First-principles data

r2SCAN+D3(BJ) run on Al3 Cu2 in P3̄m1, +1.2% shear strain between [11-20] and [0001] finished: density of states within about 0.2 eV of the Fermi energy = 0.211 states/eV per atom
MS-B86bl run on B2 Cr1 Fe1 in Amm2 finished: density of states within about 0.2 eV of the Fermi energy = 0.365 states/eV per atom, average electron speed at the Fermi level = 3.455 10⁵ m/s, DOS spin polarization near EF = -21.54 %, maximum local spin moment = 1.804 Bohr magnetons
r2SCAN+rVV10 run on Ni1 Ti2 V3 in R3̄m finished: density of states within about 0.2 eV of the Fermi energy = 0.874 states/eV per atom
r2SCAN run on L21 VRu₂Si (remark: not the ground state) finished: mass density = 9.066 g/cm^3, average nearest-neighbor distance = 2.557 Å, unit-cell parameter a = 5.906 Å, mean distance between the vanadium site and the 8 closest atoms = 2.557 Å
HISS run on Al1 As1 Ga4 In2 Sb6 in Cm finished: average volume per atom = 29.1 Å³ per atom
EAM (force field) run on Fe2 Pt1 in Cmmm, on the lattice of Fe2Co (remark: without LO-TO splitting) finished: maximum zone-center phonon frequency (no LO-TO splitting) = 334 cm⁻¹
PBEsol run on Cs2NaAsBrCl5 in I4mm finished: transverse acoustic velocity vT in polycrystalline form = 1.834 km/s, θD from the mean sound velocity = 197.4 K
mBEEF run on C15 TaV₂ in Fd3̄m, -3% uniaxial strain along [110] finished: average volume per atom = 14.6 Å³ per atom; vs lab value: unstrained TaV2 (Fd-3m): volume 15.29 Å³/atom (diffraction)
r2SCAN run on La1 O6 Sc3 in R3 finished: unit-cell parameter a = 5.540 Å, cell length c = 14.33 Å, mass density = 4.835 g/cm^3, average nearest-neighbor distance = 2.097 Å
TM run on Cu1 In1 Sb2 in Cmmm finished: heat of formation = 0.09 eV atom⁻¹
PBEsol run on O1 S1 Zn2 in Cm finished: average volume per atom = 15.1 Å³ per atom
SevenNet-l3i5 (machine-learned potential) run on Ta5 W1 in P3̄m1, at 16 GPa finished: average volume per atom = 16.8 Å³ per atom
PBEsol run on Cs1 S2 V1 in C2/c, -3% uniaxial strain along [010], other dimensions held finished: average nearest-neighbor distance = 2.540 Å, shortest S–X distance (X in the first shell) = 2.219 Å, longest S bond length in the first coordination shell = 2.221 Å
PBEsol+DMFT run on MoSn2 in I4/mcm finished: largest lasting magnetic moment of any d shell in the paramagnetic regime = 0.130 Bohr magnetons, largest instantaneous d-shell moment m_inst = 1.745 Bohr magnetons, effective mass enhancement = 1.118
AM05 run on Cl6 Rb1 Sb1 Zn1 in P312 finished: CBM effective mass = 1.24 m₀
PBEsol run on Sr3Ta2O8 in R-3m, on the lattice of Ba3Ta2O8 (remark: without LO-TO splitting) finished: maximum zone-center phonon frequency (no LO-TO splitting) = 830 cm⁻¹
LAK run on O2 Pb1 in C2/m, +3% uniaxial strain along [010] finished: theoretical band gap = 0.00 eV; vs lab value: unstrained O2 Pb1 (β, P42/mnm): optical gap 1.7 eV
PBEsol run on Al2 Zr1 in P6/mmm finished: average volume per atom = 17.7 Å³ per atom
HSE06 run on As1 Ga5 P3 Sb1 in R3m finished: heat of formation = -0.40 eV atom⁻¹
PBEsol run on Na2Mg2AsSb in P4mm finished: heat of formation = -0.55 eV atom⁻¹
vdW-DF-cx run on Ag1 As1 Ca1 O4 in Cmcm finished: average volume per atom = 13.9 Å³ per atom
PBEsol run on Ir1 Mo1 Ti1 V1 in F4̄3m finished: intrinsic resistivity at 300 K = 17.0 uOhm cm
HSE06 run on Ti6Si2P in P-62m, on the lattice of Ti6Ga2P finished: density of states within about 0.2 eV of the Fermi energy = 0.300 states/eV per atom
HSE06 run on Al5 As5 Ga1 Sb1 in P3m1, -3% biaxial strain in the (0001) plane finished: lowest zone-center optical phonon frequency (negative if imaginary) = 39.42 cm⁻¹
HSE03 run on Hg1 Mg1 O4 Zn2 in P3m1 finished: CBM effective mass = 0.25 m₀
r2SCAN run on As1 Bi2 Ga1 In2 in I4̄m2 finished: mass density = 6.671 g/cm^3, average nearest-neighbor distance = 2.722 Å, unit-cell parameter a = 4.522 Å, cell length c = 19.29 Å, mean distance between the bismuth site and the 4 closest atoms = 2.817 Å
r2SCAN run on CoNi2 in I4/mmm, +0.5% biaxial strain in the (001) plane finished: net spin moment = 1.08 μB per atom
r2SCAN run on Ge1 I1 K1 O6 in P312, +1.2% uniaxial strain along [1-100] finished: theoretical min. direct gap = 3.496 eV
r2SCAN+D3(BJ)-ATM run on Zr2NbIr in Ama2, on the lattice of Ta2NbIr finished: density of states within about 0.2 eV of the Fermi energy = 0.803 states/eV per atom
PBEsol run on B19 NbPt, +3.6% shear strain between [010] and [001] (remark: without LO-TO splitting) finished: maximum zone-center phonon frequency (no LO-TO splitting) = 214 cm⁻¹
PBEsol run on Bi1 Lu1 O2 S1 in P3m1 finished: theoretical min. direct gap = 2.550 eV
PBEsol run on F1 H1 Na1 in C2/m (remark: doubtful) finished: cell length c = 7.218 Å